Computed values

thorium cerium oxide Th2CeO6 (Immm), +1.6% uniaxial strain along [001] / r2SCAN / volume per atom 14.3 Å^3/atom
niobium arsenide NbAs (I41md) / optB88-vdW / volume per atom 18.0 Å^3/atom [observed: volume 17.39 Å³/atom (diffraction)]
ordered AlP0.5As0.5 (P-4m2), P-4m2 order with 67% unlike pairs / GFN1-xTB (tight binding) / volume per atom 21.5 Å^3/atom
GaAl5PAs5 (P3m1), -0.75% biaxial strain in the (0001) plane / GFN1-xTB (tight binding) / volume per atom 17.1 Å^3/atom